Computed values

Cu [Fm-3m] by WC (remark: doubtful) -> longitudinal sound velocity vl (polycrystalline) 5.243 km/s, transverse wave speed cT in a polycrystalline solid 2.538 km/s, θD from elastic constants 378.4 K; vs expt.: longitudinal speed of sound 4760 m/s (fcc), transverse speed of sound 2260 m/s, or 2.26 km/s (mean value), Debye temperature 343 K (low-temperature value)
ZrN [Fm-3m], on the lattice of TiN by SevenNet-l3i5 (machine-learned potential) -> longitudinal sound velocity vl (polycrystalline) 10.54 km/s, transverse wave speed cT in a polycrystalline solid 4.932 km/s, θD from elastic constants 777.7 K; vs expt.: unstrained ZrN (B1, Fm-3m): Debye temperature 515 K (calorimetric, computed per mole of metal atoms only, low-temperature specific heat)
half-Heusler FeNbSb by PET-OMat-S (machine-learned potential) -> longitudinal sound velocity vl (polycrystalline) 5.563 km/s, transverse wave speed cT in a polycrystalline solid 3.227 km/s, θD from elastic constants 409.4 K; vs expt.: Debye temperature 375 K (polycrystal, calorimetric, C/T vs T² fit below 11 K)
TiSiO₄ [F4̄3m] by MACE-MPA-0+D3(BJ) (machine-learned potential) -> longitudinal sound velocity vl (polycrystalline) 8.686 km/s, transverse wave speed cT in a polycrystalline solid 3.729 km/s, θD from elastic constants 456.8 K
rock-salt GeSe [Fm-3m] by DFT (PBEsol) -> longitudinal sound velocity vl (polycrystalline) 4.761 km/s, transverse wave speed cT in a polycrystalline solid 2.910 km/s, θD from elastic constants 344.0 K
La4SbP3 [Pm-3m] by PET-MAD-S 1.6 (machine-learned potential) -> longitudinal sound velocity vl (polycrystalline) 4.609 km/s, transverse wave speed cT in a polycrystalline solid 2.801 km/s, θD from elastic constants 298.8 K
Ba₂TiNbO₆ (barium titanium niobium oxide) [Fm3̄m] by MACE-MPA-0 (machine-learned potential) -> longitudinal sound velocity vl (polycrystalline) 6.656 km/s, transverse wave speed cT in a polycrystalline solid 3.767 km/s, θD from elastic constants 520.1 K
B5P2As2Sb [Imm2] by DFT (PBEsol) -> longitudinal sound velocity vl (polycrystalline) 8.082 km/s, transverse wave speed cT in a polycrystalline solid 5.147 km/s, θD from elastic constants 706.6 K
Al₂InAsP₂ [Cm] by DFT (PBE) -> longitudinal sound velocity vl (polycrystalline) 5.805 km/s, transverse wave speed cT in a polycrystalline solid 3.287 km/s, θD from elastic constants 380.4 K
galena (PbS) by MACE-MPA-0 (machine-learned potential) -> longitudinal sound velocity vl (polycrystalline) 3.387 km/s, transverse wave speed cT in a polycrystalline solid 1.861 km/s, θD from elastic constants 205.2 K; vs expt.: longitudinal speed of sound 4080 m/s (cubic, 298 K), transverse speed of sound 1900 m/s, or 1.9 km/s (300 K, ultrasonic pulse-echo), Debye temperature 229 K (rock salt, 300 K)
L12 LaPd3 [Pm-3m] by PET-OMat-S (machine-learned potential) -> longitudinal sound velocity vl (polycrystalline) 4.078 km/s, transverse wave speed cT in a polycrystalline solid 2.118 km/s, θD from elastic constants 264.8 K
ZnGeAs₂ [R3m] by DFT (PBE) -> longitudinal sound velocity vl (polycrystalline) 4.304 km/s, transverse wave speed cT in a polycrystalline solid 2.335 km/s, θD from elastic constants 269.8 K; vs expt.: ZnGeAs2 (I-42d): transverse speed of sound 2.73 km/s, Debye temperature 263 K (from elastic constants)
AlSbO₃ [Pm3̄m] by MACE-MPA-0 (machine-learned potential) -> longitudinal sound velocity vl (polycrystalline) 7.204 km/s, transverse wave speed cT in a polycrystalline solid 3.914 km/s, θD from elastic constants 586.0 K
zinc-blende HgSe [F-43m] by DFT (PBEsol) -> longitudinal sound velocity vl (polycrystalline) 2.974 km/s, transverse wave speed cT in a polycrystalline solid 1.344 km/s, θD from elastic constants 146.8 K; vs expt.: Debye temperature 151 K (from elastic constants, 10 MHz pulse-echo elastic constants)
L12 SnPd₃ [Pm3̄m] by PET-OMat-S (machine-learned potential) -> longitudinal sound velocity vl (polycrystalline) 4.473 km/s, transverse wave speed cT in a polycrystalline solid 2.258 km/s, θD from elastic constants 296.1 K
rock-salt ZnS [Fm-3m] by optB88-vdW -> longitudinal sound velocity vl (polycrystalline) 5.595 km/s, transverse wave speed cT in a polycrystalline solid 3.123 km/s, θD from elastic constants 404.4 K; vs expt.: ZnS (phase not stated): longitudinal speed of sound 5.47 km/s, Debye temperature 309 K (from elastic constants); ZnS (sphalerite, F-43m): transverse speed of sound 2.56 km/s
open-framework Si (Si24) by SCC-DFTB (tight binding) -> longitudinal sound velocity vl (polycrystalline) 8.443 km/s, transverse wave speed cT in a polycrystalline solid 4.835 km/s, θD from elastic constants 570.8 K; vs expt.: Si (Fd-3m): longitudinal speed of sound 8.43 km/s, transverse speed of sound 5.32 km/s (298 K, quasi-isotropic), Debye temperature 640 K
metacinnabar (HgS) by DFT (PBE) -> longitudinal sound velocity vl (polycrystalline) 3.162 km/s, transverse wave speed cT in a polycrystalline solid 1.472 km/s, θD from elastic constants 164.4 K; vs expt.: HgS (cinnabar, P3121): longitudinal speed of sound 2.4 km/s, transverse speed of sound 1.27 km/s; HgS (phase not stated): Debye temperature 152 K (calorimetric, extrapolated to 0 K)
Ca2OsH6 [Fm-3m] by MACE-MPA-0 (machine-learned potential) -> longitudinal sound velocity vl (polycrystalline) 4.907 km/s, transverse wave speed cT in a polycrystalline solid 2.930 km/s, θD from elastic constants 439.0 K
CsCl-type RuSi [Pm3̄m] by PET-OMat-S (machine-learned potential) -> longitudinal sound velocity vl (polycrystalline) 6.923 km/s, transverse wave speed cT in a polycrystalline solid 3.733 km/s, θD from elastic constants 532.4 K
CsOs₂S₆ (cesium osmium sulfide) [Fd3̄m] by PET-OMat-S (machine-learned potential) -> longitudinal sound velocity vl (polycrystalline) 4.532 km/s, transverse wave speed cT in a polycrystalline solid 2.491 km/s, θD from elastic constants 281.6 K
cubic FeVSb by PET-OMat-S (machine-learned potential) -> longitudinal sound velocity vl (polycrystalline) 5.438 km/s, transverse wave speed cT in a polycrystalline solid 2.791 km/s, θD from elastic constants 368.2 K
ordered In₀.₅Al₀.₅Sb [R3m] by r2SCAN meta-GGA -> longitudinal sound velocity vl (polycrystalline) 4.136 km/s, transverse wave speed cT in a polycrystalline solid 2.336 km/s, θD from elastic constants 243.0 K
Ac [Fm3̄m] by CHGNet 0.3.0 (machine-learned potential) -> longitudinal sound velocity vl (polycrystalline) 1.909 km/s, transverse wave speed cT in a polycrystalline solid 0.718 km/s, θD from elastic constants 67.96 K